Experiment gives LiVSi2O6 (C2/c) a = 9.63, b = 8.585, c = 5.308 Å (single crystal, 293 K, single-crystal X-ray diffraction, on the paper's own axes). LiVSi<sub>2</sub>O<sub>6</sub> in #15 was studied in r2SCAN, where its unit cell dimension a equals 9.649 Å, its b lattice parameter equals 8.760 Å, its lattice parameter c equals 5.286 Å, its ρ<sub>calc</sub> equals 3.337 g/cm3, its mean nearest-neighbour distance equals 1.693 Å and its conventional-cell β equals 110.6 degrees.